DFT results

chalcopyrite silver gallium telluride by r²SCAN => B<sub>0</sub> 46 GPa; vs observed: bulk modulus 41.2 GPa (by x-ray diffraction under pressure, on a powder)
BaRuO4 (P21/c) by r²SCAN => B<sub>0</sub> 49 GPa